Calculated properties

InAlAsSb [P4/mmm]
functional: PET-MAD-S 1.6 (machine-learned potential)
heat of formation: 0.0 eV per atom

Pt5NiAg4 [P4/mmm]
functional: PBEsol
magnetization M: 0.1 μB/atom

Li2HgSnSSe3 [Cm]
functional: PET-OMAD-S (machine-learned potential)
heat of formation: -0.7 eV per atom

BaSrCaPbSe4 [P1]
functional: PBEsol
remark: doubtful: it relaxed to a cell whose proportions differ from the given one's by over 8%
hole effective mass mh* harmonically averaged over directions: 0.564 m₀
relative energy vs. P2/m ordering: -6.895 meV atom⁻¹

InAl3BP5 [R3m], at the lattice parameters of InAl3BAs5
functional: r2SCAN
median energy of optical transitions: 4.637 eV

SrB2PtO6 [R-3], (0001) in-plane biaxial strain of -3.6%, no out-of-plane cell relaxation
functional: mBJ
hole effective mass mh* harmonically averaged over directions: 2.622 m₀

Li2CdSiTe4 [I-42m]
functional: PBEsol
density: 4.645 g cm⁻³
mean distance to the closest neighbouring atom: 2.606 Å
unit cell dimension a: 6.165 Å
c-axis length: 12.51 Å
⟨d⟩ from the Li site to its 4 NNs: 2.691 Å

Ba5YN6 [C2/m]
functional: PBEsol
average DOS within approximately ±0.4 eV of the Fermi level: 1.169 states/eV per atom

Al2PAs [R3m], -2.4% equibiaxial strain in (10-10)
functional: HSE06
average volume per atom: 21 Å³ per atom

Co3CuAl2 [Cm]
functional: PBEsol+DMFT
largest long-lived d-shell local moment in the paramagnetic state: 0.724 μB
highest instantaneous on-site magnetic moment of the d electrons: 1.533 μB
quasi-particle mass in units of the bare band mass: 2.011

InCuS2 [R-3m]
functional: MACE-MPA-0+D3(BJ) (machine-learned potential)
average volume per atom: 22 Å³ per atom
expt.: InCuS2 (I-42d): volume 21.22 Å³/atom (diffraction)

La2SnO2 [I4/mmm]
functional: PBEsol
lowest zone-center optical phonon frequency (negative if imaginary): 68.68 1/cm

Ta5Pd2 [I4/mmm], ε_[100] = +1.2%, uniaxial
functional: MS1
average DOS within approximately ±0.2 eV of the Fermi level: 0.832 states/eV per atom

BaRu2Ge2 [Fddd], -1.5% equibiaxial strain in (010)
functional: r2SCAN
average volume per atom: 21 Å³ per atom

KLiMnO2 [C2/m], spins alternating (010) planes
functional: r2SCAN
theoretical band-gap energy: 1.1 eV

CuInSbSe4 [Imma]
functional: PBEsol+D3(BJ)
remark: doubtful: it includes the strain energy of another functional's geometry
heat of formation: -0.2 eV per atom

SnGe4 [R-3m]
functional: GFN1-xTB (tight binding)
average volume per atom: 26 Å³ per atom

Na2PdI6 [R-3]
functional: optB88-vdW
average volume per atom: 35 Å³ per atom

Sc5Co4In [P4/mmm]
functional: HSE06
magnetization M: 0.2 μB/atom

Tl3TeO3F3 [R3]
functional: AK13
optical absorption threshold at 10 per micron: 3.743 eV
optical reflectance for 589 nm light: 9.637 %
refractive index at 589 nm: 1.900
extinction coefficient k at 589 nm: 0.000
refractive index at 193 nm: 2.151
extinction coefficient k at 193 nm: 0.784

Ti3VPt2Si3 [P3m1]
functional: MACE-MPA-0 (machine-learned potential)
B0: 119 GPa

Fe2Pt2Ni5 [C2/m]
functional: PBEsol
unit cell dimension a: 13.11 Å
b: 2.598 Å
c-axis length: 6.817 Å
density: 12.42 g cm⁻³
mean distance to the closest neighbouring atom: 2.459 Å
interaxial angle β in the conventional cell: 113.6 deg

AuF3 [C2/m]
functional: HSE06+D3(BJ)
theoretical minimum direct band gap: 3.416 eV
median energy of optical transitions: 8.500 eV

Ba4Zr4O11 [Amm2]
functional: MACE-MPA-0 (machine-learned potential)
remark: doubtful
GH: 71.61 GPa
modulus of elasticity (Hill average): 181.0 GPa
VRH Poisson's ratio: 0.264
longitudinal acoustic velocity (polycrystalline average): 6.156 km/s
transverse sound velocity vt of the polycrystalline aggregate: 3.487 km/s
Debye characteristic temperature from elastic data: 456.5 K